Computed values

PBEsol predicts that Ra₂SO [#44] has an enthalpy of formation of -2.06 eV per atom.

r2SCAN predicts that CaSrBaB₂O₆ [#8] has an ω_max(Γ) of the simulation cell of 1252 cm⁻¹ and an energy of mixing ΔE_mix (reference states: Ba₂CaB₂O₆ and Sr₂CaB₂O₆, both in space group C2/m) of 10.11 meV/atom.

PBEsol predicts that Li2SiSe3 [Cc] (on the lattice of Li2SiS3) (remark: without LO-TO splitting) has a highest optical phonon frequency at Γ of 501 cm⁻¹.

RPA@r2SCAN gives B8 BeS a relative energy vs. the wurtzite polymorph of 568.5 meV/atom.

PBEsol gives GaCdAgSe₃ [#8] (fixed AgCdInSe₃ cell) (remark: without LO-TO splitting) a highest optical phonon frequency at Γ of 236 cm⁻¹.

HSE06 predicts that Au₄SbPBi₂ [#82] has a V/N of 25.2 A^3/atom.

r2SCAN+rVV10+SOC predicts that PbAs₂S₄ [#166] has a hole eff. mass (directional harmonic avg.) of 0.490 m₀.

In experiments on unstrained VSi2 (P6422), the volume is 12.82 Å³/atom (diffraction). MACE-MPA-0 (machine-learned potential) predicts that C40 VSi₂ ((112̄0) biaxial strain, ε = -1%) has a V/N of 12.4 A^3/atom.

PET-OMAD-S (machine-learned potential) gives Ta₂Sr₂O₇ [#12] a K0 of 88 GPa.

As measured, unstrained ZnS (10-layer polytype, P63mc) has a volume of 19.76 Å³/atom (diffraction). PBEsol predicts that 10H-ZnS [#186] ((0001) biaxial strain, ε = -0.8%) has a V/N of 19.0 A^3/atom.

As measured, unstrained HfSiO4 (I41/amd) has a highest zone-centre phonon of 1022 cm⁻¹ (powder, Raman spectroscopy). HSE06 predicts that HfSiO₄ [#141] (+2% equibiaxial strain in (110), other strain components zero) (remark: without LO-TO splitting) has a highest optical phonon frequency at Γ of 973 cm⁻¹.

r2SCAN+D3(BJ)-ATM gives Li₂RbCsS₂ [#99] (remark: without LO-TO splitting) a highest optical phonon frequency at Γ of 396 cm⁻¹.

PBEsol predicts that MgGeSnS₃ [#156] has a K0 of 70 GPa.

r2SCAN+SOC gives Zr₂TaGe₆ [#21] a N(E) within ~0.2 eV of EF of 0.286 states/eV per atom.

r2SCAN+rVV10 predicts that Cr3Si-type PtTa₃ has a V/N of 17.2 A^3/atom.

LDA predicts that Nb₄CN₃ [#6] has a N(E) within ~0.2 eV of EF of 0.437 states/eV per atom.

r2SCAN gives Ag₂TeI₄ [#87] a V/N of 37.3 A^3/atom.

r2SCAN gives NiTa [#11] (remark: without LO-TO splitting) a highest optical phonon frequency at Γ of 239 cm⁻¹.

vdW-DF3-opt1 predicts that Cu2In2SeSTe2 [C2] (remark: doubtful: the gap is so narrow that the bands may be crossed or inverted) has a computed direct gap Eg,dir of 0.049 eV.

HSE06 gives Zn₂BeMnO₄ [#121] (fixed MgBeZn₂O₄ cell) a computed energy gap of 2.20 eV.

PET-MAD-S 1.6 (machine-learned potential) gives NbW2Mo [Fm-3m] (remark: without LO-TO splitting) a highest optical phonon frequency at Γ of 209 cm⁻¹.

r2SCAN+D3(BJ) gives Hg₃CdO₄ [#6] (remark: without LO-TO splitting) a highest optical phonon frequency at Γ of 586 cm⁻¹.

MACE-MPA-0 (machine-learned potential) predicts that NiFePt₂Ca₄N₂ [#139] ((001) biaxial strain, ε = +0.8%) has a strain energy of 1.272 meV/atom and a ⟨σ∥⟩ (tension positive) of 1.434 GPa.

PBEsol predicts that Ag2CdSiS4 [I-42m] (remark: without LO-TO splitting) has a highest optical phonon frequency at Γ of 497 cm⁻¹.